Calculated properties

compound  space group  case  experiment  method  remark  result
Co8RuPd  P2/m, No. 10  -  -  DFT-r2SCAN  -  N(E) within ~0.2 eV of EF 0.794 states/eV per atom; degree of spin polarisation around EF -54.07 %; largest single-site spin moment (m_max) 2.034 Bohr magnetons
NiPtScSi2  I4mm, No. 107  -  -  MACE-MPA-0 (machine-learned potential)  without LO-TO splitting  top zone-centre optical mode 356 cm^-1
GeSi2N4  Cc, No. 9  +1% uniaxial strain along [010]  -  DFT-PBE  -  calculated lowest direct band-gap energy E_dir 3.232 eV
Cu2S  P43212  +1% uniaxial strain along [110]  -  PET-OMat-S (machine-learned potential)  -  lowest zone-centre optic mode frequency (negative when imaginary) 49.30 cm^-1
scheelite-type WSrO4  -  -  highest zone-centre phonon = 921 cm⁻¹ (room-temperature Raman scattering)  PET-OMAD-S (machine-learned potential)  without LO-TO splitting  top zone-centre optical mode 905 cm^-1
Al2CoTi  Fm-3m, No. 225  -  -  PW91  -  volume 13.9 Å³/atom
TiS2  P-3m1, No. 164  +1.5% biaxial strain in the (0001) plane  -  PBE+D3(BJ)  doubtful  N(E) within ~0.2 eV of EF 0.155 states/eV per atom
Zn2SnCdO4  Imm2, No. 44  at 5 GPa  -  PBE+D3(BJ)  -  calculated energy gap 0.00 eV
PtSiCSn  P3m1, No. 156  at 12 GPa  -  rev-vdW-DF2  -  N(E) within ~0.2 eV of EF 0.282 states/eV per atom
Na5In3O4  I4/mmm, No. 139  -  -  MACE-MPA-0 (machine-learned potential)  -  volume 17.4 Å³/atom
CuAu-ordered AlGaAs2  P-4m2, No. 115  -  -  DFT-PBE  -  bulk modulus 64 GPa
InSc2N3  P-3m1, No. 164  -  -  DFT-r2SCAN  -  electron band mass 0.57 mₑ
TiV4Si3  I4/mcm  +2.4% biaxial strain in the (001) plane  -  DFT (LDA)  -  total energy per atom referenced to zero strain 19.56 meV atom⁻¹; ⟨σ∥⟩ (tension positive) 10.03 GPa
NiO  P42/mmc  +1% uniaxial strain along [100]  -  DFT-r2SCAN  -  total energy per atom referenced to zero strain 0.810 meV atom⁻¹; uniaxial tensile stress (negative in compression) 2.696 GPa
SiO2  Pna21, No. 33  +1.2% uniaxial strain along [010]  unstrained SiO2 (P3221): volume = 12.56 Å³/atom (diffraction)  PET-OMat-S (machine-learned potential)  -  volume 15.7 Å³/atom
C  -  isolated sheet, +1.5% uniaxial strain along a shortest lattice vector  -  DFT-PBE  doubtful  work function Φ 4.50 eV